DFT results

Within LDA, Nb₃CrN₄ (R3̄m, no. 166) is found to have a calculated band-gap energy of 0.00 eV.
Within PBEsol, HfZr₂VN₄ (C2, no. 5) is found to have a magnetic moment of 0.14 μB/atom.
alpha-silver gallium oxide (R3̄m, no. 166) (+0.8% axial strain in the [0001] direction) was studied in DSH, where its calculated band-gap energy equals 2.43 eV. In the lab, unstrained AgGaO2 (R-3m) shows an optical gap of 2.38 eV (optical onset).
Within AM05, Mo3Co2NiSi3 (P3m1) (-2% uniaxial strain along [1-100]) is found to have a density of states N(E) averaged over approximately EF ± 0.2 eV of 0.614 states/eV per atom.
C₂₀H₂₀S₂ (P1̄, no. 2) was studied in HSE06+D3 (remark: doubtful), where its electron effective mass equals 2.56 m₀.
SrAl₂P₂ (P6₃/mmc, no. 194) was studied in r2SCAN+D3(BJ), where its ΔHf equals -0.86 eV/atom.
Within rMS-RPBEl, TiTa₂Mo (F4̄3m, no. 216) is found to have a calculated band-gap energy of 0.00 eV.
Within PET-MAD-S 1.6 (machine-learned potential), YRuIr (Imma, no. 74) ((001)-plane biaxial strain: -1.2%) is found to have an average volume per atom of 17.7 Å³/atom.
Ge₉Si₂C (P3m1, no. 156) was studied in HSE06, where its density of states N(E) averaged over approximately EF ± 0.4 eV equals 0.052 states/eV per atom.
Within PBEsol, CoNi₅In₂ (I4/mmm, no. 139) is found to have a calculated band-gap energy of 0.00 eV.
Within HSE06@PBE, β-tin monoselenide is found to have a calculated band-gap energy of 0.48 eV. Measurements on SnSe (Pnma) find a band gap of 0.9 eV (indirect).
Sr₄AgAu₂Bi (R3̄m, no. 166) was studied in PBEsol, where its density of states N(E) averaged over approximately EF ± 0.2 eV equals 0.518 states/eV per atom.
Within HSE06, BaSrRu₂O₆ (Imm2, no. 44) (+1.5% axial strain in the [001] direction) is found to have a largest on-site spin moment of 1.417 μB.
ceria (CeO2) (Fm-3m) was studied in PBEsol, where its average volume per atom equals 13.1 Å³/atom. When CeO2 (Fm-3m) is measured, the volume is 13.20 Å³/atom (diffraction).
Within SevenNet-0 (machine-learned potential), Co₂NiCu₃Sn₂ (Pm, no. 6) is found to have a wavenumber of the lowest-lying optical phonon at the Brillouin zone centre (negative if imaginary) of 84.29 cm⁻¹.
Within HSE06, STO (I4/m, no. 87) is found to have a calculated band-gap energy of 4.52 eV. Measurements on SrTiO3 (perovskite) find a band gap of 3.2 eV (n-type anode, band-gap light photon energy).
mercurous fluoride (Fm3̄m, no. 225) was studied in r2SCAN+D4 (remark: doubtful: it includes the strain energy of another functional's geometry), where its ΔHf equals -0.94 eV/atom. Experimentally, Hg2F2 (I4/mmm) has a formation enthalpy of -485 kJ/mol (298 K).
Within MACE-MPA-0 (machine-learned potential), ZrCo₄Al₅ (P4/mmm, no. 123) is found to have a GH of 97.74 GPa, an isotropic Young's modulus in the Voigt–Reuss–Hill (VRH) scheme of 244.7 GPa, a stiffness matrix element C11 of 258.4 GPa, a stiffness matrix element C12 of 116.8 GPa, a stiffness matrix element C13 of 116.1 GPa and a stiffness matrix element C33 of 265.6 GPa.
TiRhPtCu (Pmmm) (at 3 GPa) was studied in PBEsol, where its density of states N(E) averaged over approximately EF ± 0.2 eV equals 0.208 states/eV per atom and its average vF equals 4.092 10⁵ m/s.
Ge₂SeS₃ (Pmc2₁, no. 26) was studied in HSE06 (remark: doubtful: it includes the strain energy of another functional's geometry), where its ΔHf equals 0.06 eV/atom.
Within HSE06, Ba2SrO3 (C2/m) (C2 order) is found to have a crystal density of 5.740 g/cm3, an avg. NN distance rNN of 2.653 Å, a lattice parameter a of 6.623 Å, a length of lattice vector b of 11.47 Å, a length of lattice vector c of 6.627 Å and an angle between the a and c axes of the conventional cell of 109.4 degrees.
Within Stillinger-Weber (force field), a sheet of WMoS3Se (-1% uniaxial strain in its plane, at right angles to a shortest lattice vector) is found to have an energy relative to the unstrained structure of 0.994 meV per atom and a uniaxial stress (tension positive) of -1.107 N/m.
Within HSE06+D3(BJ), TeO2Cl2 (P4/mmm) is found to have a calculated band-gap energy of 1.08 eV.
BaSb₄O₆ (P4/mmm, no. 123) was studied in r2SCAN+rVV10, where its calculated band-gap energy equals 0.00 eV.
Within PBEsol, Cs₂NaCrI₆ (P3̄m1, no. 164) is found to have a magnetic moment of 0.30 μB/atom.
Within r²SCAN, MgNiGaO₄ (Imma, no. 74) is found to have a crystal density of 5.212 g/cm3, an avg. NN distance rNN of 1.893 Å, a lattice parameter a of 5.830 Å, a length of lattice vector b of 5.905 Å, a length of lattice vector c of 8.023 Å and a mean Ni-site bond distance (CN = 6) of 1.970 Å.
YCuGa (C2/m, no. 12) was studied in BEEF-vdW, where its average volume per atom equals 19.4 Å³/atom.
Within HSE06+D3, C₈H₁₀ (P2₁/c, no. 14) is found to have a d_min(H–first shell) of 1.082 Å and a d_max from H to its first coordination shell of 1.094 Å.
Within r²SCAN, TaTiMo5Pd (Immm) (on the lattice of TaTiNb5Pd) is found to have a density of states N(E) averaged over approximately EF ± 0.2 eV of 1.069 states/eV per atom.
Within EV93, MgLi₄P₂ (P4₂/mnm, no. 136) is found to have an electron effective mass of 0.66 m₀.
Ba₂LuWO₆ (P4/mmm, no. 123) (+1% axial strain in the [100] direction) was studied in MACE-MPA-0 (machine-learned potential), where its average volume per atom equals 15.3 Å³/atom.
Within PBEsol, matlockite-type BaFBr is found to have an electron effective mass of 0.51 m₀.